First-principles data

Task: estimate the PBEsol, on the structure from r²SCAN+U, of the electrons alone, at long wavelengths result for TiMnGeO5 (P-1, No. 2).
Answer: refractive index in PBEsol 2.361 and birefringence in PBEsol 0.205

Q: What does the RPA on the rivals' mixture (on r²SCAN's orbitals) give for W2Hf2BaK3O12 (P-4m2, No. 115)?
A: The energy above the rivals' mixture by the RPA is 44 meV per atom.

Task: estimate the rev-vdW-DF2 result for Pd2MgLi2 (R-3m, No. 166).
Answer: net magnetic moment 0.00 μB/atom

Q: What does Boltzmann equation in r²SCAN, with Hg's mass set to 65.4 give for Zn5HgTl4Te8 (C2, No. 5) (temperature: 300, mass of: Hg, mass: 65.4)?
A: The mean lattice thermal conductivity at 300 K by the Boltzmann equation in r2SCAN, with one element's mass changed is 0.41 W/(m K), the lattice thermal conductivity in its best direction at 300 K by the Boltzmann equation in r2SCAN, with one element's mass changed is 0.48 W/(m K), the lattice thermal conductivity in its worst direction at 300 K by the Boltzmann equation in r2SCAN, with one element's mass changed is 0.37 W/(m K), the ratio of the best direction's lattice thermal conductivity to the worst's at 300 K by the Boltzmann equation in r2SCAN, with one element's mass changed is 1.29, the mean lattice thermal conductivity with one isotope of each element at 300 K by the Boltzmann equation in r2SCAN, with one element's mass changed is 0.41 W/(m K) and the mean width of the phonons, as a share of their frequency, at 300 K by the Boltzmann equation in r2SCAN, with one element's mass changed is 6.71 %.

Q: What does r²SCAN give for Zr2Sc3N5 (C2/m, No. 12)?
A: The net magnetic moment is 0.00 μB/atom.

Task: estimate the r²SCANh result for TaTiNdO6 (P312, No. 149) (remark: without LO-TO splitting).
Answer: highest zone-center phonon frequency 773 cm-1

Q: What does r²SCAN+rVV10 give for KInTe2 (I4/mcm)?
A: The density is 5.01 g/cm³, the energy above competing phases is -93 meV/atom and the cohesive energy is 3.03 eV/atom.

Q: What does r²SCAN give for ZnCu (P213, No. 198)?
A: The density is 8.36 g/cm³, the energy above competing phases is 62 meV/atom, the cohesive energy is 2.73 eV/atom and the states at Fermi level is 0.29 per eV per atom.
Experimentally, ZnCu (zhanghengite, Pm-3m) has a density of 8.32 g/cm³ (calculated from X-ray cell).

Q: What does r²SCAN give for Mg2Si (Fm-3m) (carriers: holes, per-atom: 0.1)?
A: The superconducting temperature with 0.1 holes per atom in r2SCAN is 0.0 K, the superconducting temperature by anisotropic theory with 0.1 holes per atom in r2SCAN is 0.0 K, the electron-phonon coupling λ with 0.1 holes per atom in r2SCAN is 0.20 and the logarithmic mean energy of the phonons that couple with 0.1 holes per atom in r2SCAN is 25.3 meV.

Task: estimate the HSE result for ZnAcAsO (P4/nmm, No. 129).
Answer: calculated band gap 1.15 eV

Task: estimate the TASK result for BeAlAsTe (R3m).
Answer: calculated excess of the least direct gap over the band gap in TASK 0.73 eV

Task: estimate the rev-vdW-DF2 result for BaS2 (Cmce).
Answer: volume 29.5 Å³/atom
In the lab, BaS2 (C2/c) shows a volume of 29.04 Å³/atom (diffraction).

Task: estimate the GGA-PBEsol result for GaMgBaNaSe4 (I-4, No. 82).
Answer: calculated least direct gap 2.04 eV

Q: What does r²SCAN with independent particles and HSE06's gap, where absorption reaches 1 per μm give for rock-salt RbH (Fm-3m)?
A: The photon energy at which absorption reaches 1 per μm is 3.91 eV.

Q: What does HSE give for ZrPb2O6 (Cmmm, No. 65)?
A: The volume is 13.5 Å³/atom.

Q: What does r²SCAN+rVV10 give for AlScMg12Li2O16 (P4/mmm, No. 123)?
A: The largest acousto-optic figure of merit for longitudinal sound is 0.34 10⁻¹⁵ s³/kg, the largest Brillouin figure n⁷p²/ρv is 0 10⁻⁹ m² s/kg, the change of the mean refractive index with pressure is -0.94 10⁻³ per GPa and the largest stress-optic coefficient is 2.48 per TPa.

Q: What does phonons at Γ and the response to a field (r²SCAN) give for Be2GeSiN4 (I-4, No. 82) (temperature: 300, bands: hse06, carriers: holes, doping: 19)?
A: The static permittivity, as AMSET was given it is 8.7 and the polar phonon's effective energy is 108 meV.

Q: What does r²SCAN+rVV10 give for the (211) face of Cs2NO3Br (Pnma, No. 62)?
A: The surface energy is 0.27 J/m2.

Q: What does r²SCAN+rVV10 give for KHg (Pm-3m)?
A: The formation energy is -0.18 eV/atom.
Experiment gives KHg (triclinic, P-1) a formation enthalpy of -13.4 kcal/mol (298 K).

Q: What does r²SCAN give for Ir2YO6 (P-31m, No. 162)?
A: The bulk modulus is 165 GPa.

Q: What does HSE give for CdZnHf2N4 (R3m)?
A: The calculated least direct gap is 1.73 eV.

Task: estimate the r²SCAN result for Pd8Ge (Cmmm, No. 65).
Answer: formation energy -0.18 eV/atom

Q: What does r²SCAN with the gap of HSE06, with independent particles give for CaTi2SnO6 (Pmc21)?
A: The film's extinction coefficient k at 633 nm is 0.00 and the film's refractive index n at 633 nm is 2.47.

Task: estimate the r²SCAN result for InNaSb2 (P-421m, No. 113).
Answer: density 5.10 g/cm³, energy above competing phases 58 meV/atom and cohesive energy 2.43 eV/atom

Task: estimate the r²SCAN+rVV10 result for PdBa4As2 (I-42d, No. 122).
Answer: bulk modulus 32 GPa

Q: What does r²SCAN give for TiMnNa2S4 (P2/m, No. 10)?
A: The volume is 18.8 Å³/atom.

Task: estimate the r²SCAN result for Al2VScB8 (P6mm, No. 183).
Answer: density 3.79 g/cm³, energy above competing phases 35 meV/atom, cohesive energy 5.88 eV/atom and states at Fermi level 0.21 per eV per atom

Q: What does GGA-PBEsol give for the (102) surface of ScGeO (P4/nmm)?
A: The surface energy is 1.03 J/m2.

Q: What does HSE give for TiB2O5 (P21/c)?
A: The calculated band gap is 3.82 eV.

Q: What does a photodiode's simulation (drift-diffusion, with HSE06's gap and carriers and r²SCAN's spectrum) give for In7As3Te6 (F222, No. 22) (wavelength: 850, thickness: 800, diameter: 10, bias: 2.8, gap: HSE06, bands: hse06)?
A: The quantum efficiency at 850 nm is 94 % and the saturation current density is 14253.3 A/cm².

Task: estimate the r²SCAN's bands fitted to HSE06's (with spin-orbit coupling) result for InGeAsSe (R3m, No. 160) (temperature: 300, bands: hse06, carriers: electrons, doping: 19).
Answer: band gap of the bands used, in HSE06 with spin-orbit coupling 0.68 eV

Q: What does r²SCAN give for InGeP (Pmn21, No. 31)?
A: The electronic permittivity by r2SCAN is 12.18.